As measured, unstrained GaN (P63mc) has a volume of 11.52 Å³/atom (diffraction). wurtzite GaN [P63mc] (+0.75% biaxial strain in the (0001) plane) was studied in GFN1-xTB (tight binding), where its cell volume per atom equals 13.1 Å³/atom.
Al2Co3GeO8 [Imm2] (-2.25% uniaxial strain along [100]) was studied in DFT (PBE) (remark: doubtful), where its electronic DOS in a window of about ±0.4 eV centered on the Fermi energy equals 0.386 states/eV per atom and its spin polarization ratio near the Fermi energy equals 4.44 %.
Ca2HN [P-3m1] (-3% uniaxial strain along [0001], other dimensions held) was studied in PBE0, where its calculated energy gap equals 3.13 eV.
A sheet of Ge2PBr (-1.2% biaxial strain in its plane) was studied in DFT (PBEsol), where its calculated E_g (direct) equals 1.265 eV.
O6SnSrZr2 [Pmm2] was studied in MACE-MPA-0 (machine-learned potential), where its softest optical mode frequency at q = 0 (negative if unstable) equals 54.62 cm^-1.
RuCoSi2 [P4/mmm] was studied in PET-OMat-S (machine-learned potential), where its cell volume per atom equals 11.8 Å³/atom.
Within PBE+D3(BJ), body-centered tetragonal In (+3.6% biaxial strain in the (001) plane, other dimensions held) (remark: doubtful) is found to have a strain energy E_s of 16.73 meV atom⁻¹.
Within DFT (PBEsol), Ca4NSbBr2 [I-4m2] is found to have a cell volume per atom of 25.9 Å³/atom.
Mo2Ta [Fmmm] (on the lattice of WMo2) was studied in DFT-LDA, where its electronic DOS in a window of about ±0.2 eV centered on the Fermi energy equals 0.513 states/eV per atom and its average Fermi velocity equals 7.797 10⁵ m/s.
Ge4MnTa [C2/m] was studied in PET-OMat-S (machine-learned potential), where its cell volume per atom equals 15.4 Å³/atom.
O4SiSn [F-43m] was studied in DFT (PBE), where its ΔE_f equals -1.98 eV atom⁻¹.
Within EAM (force field), Co2NiPt [P4/mmm] is found to have an elastic tensor component C44 of 91.06 GPa, a ν (Hill average) of 0.366, a speed of sound (longitudinal, polycrystalline) of 4.571 km/s, a polycrystalline shear wave velocity of 2.102 km/s and an elastic Debye temperature θ_D of 310.4 K.
AlN2Y [R3m] was studied in DFT (PBE), where its ε_s equals 12.7.
Within DFT (PBE), ZnWO4 [P2/c] is found to have an average distance from the Zn site to its 6 nearest neighbors of 2.140 Å.
TiSiO4 [P2] (-3.6% uniaxial strain along [010]) was studied in DFT (PBEsol) (remark: doubtful), where its reciprocal of the direction-averaged inverse hole effective mass equals 2.156 m_0.
Ge2Ni11Se4 [P4mm] (-2.4% biaxial strain in the (001) plane) was studied in rev-vdW-DF2, where its unit-cell parameter a equals 3.515 Å, its cell parameter along the c axis equals 18.57 Å, its density equals 8.006 g/cc, its average nearest-neighbor distance ⟨d_NN⟩ equals 2.380 Å, its shortest Ni–neighbor distance in the first coordination shell equals 2.293 Å and its d_max from Ni to its first coordination shell equals 2.670 Å.
In experiments on unstrained Ga2O3 (α (corundum), R-3c), the smallest direct gap is 5.3 eV. Within DFT (PBEsol), alpha-Ga2O3 [R-3c] (+2.4% biaxial strain in the (0001) plane) is found to have a calculated E_g (direct) of 2.429 eV.
Within BLYP, a sheet of Sb2S3 (+1.6% uniaxial strain along a shortest lattice vector, other dimensions held) is found to have an EA of 5.04 eV.
MgZnTi2O6 [R3] (+0.5% biaxial strain in the (0001) plane) was studied in GLLB-SC, where its calculated energy gap equals 5.39 eV.
Experiment gives unstrained BaSnO3 (Pm-3m) a volume of 13.87 Å³/atom (diffraction). Within rigid-ion Morse (force field), cubic BaSnO3 [Pm-3m] (-0.75% uniaxial strain along [110]) is found to have a cell volume per atom of 14.0 Å³/atom.
Within r2SCAN meta-GGA, CdPbS2 [I4/mcm] is found to have a density of 6.995 g/cc, an average nearest-neighbor distance ⟨d_NN⟩ of 2.732 Å, a unit-cell parameter a of 7.280 Å, a cell parameter along the c axis of 6.875 Å and an average distance from the S site to its 2 nearest neighbors of 2.589 Å.
Within r2SCAN meta-GGA, spinel Al2HgS4 (remark: doubtful: it includes the strain energy of another functional's geometry) is found to have a ΔE_f of -0.97 eV atom⁻¹.
In experiments on CrO3 (Ama2), the volume is 14.71 Å³/atom (diffraction). CrO3 [Ama2] was studied in PBE+D3(BJ), where its cell volume per atom equals 14.6 Å³/atom.
Within DFT (PBE), Ge7Pb5 [P3] is found to have a cell volume per atom of 31.4 Å³/atom.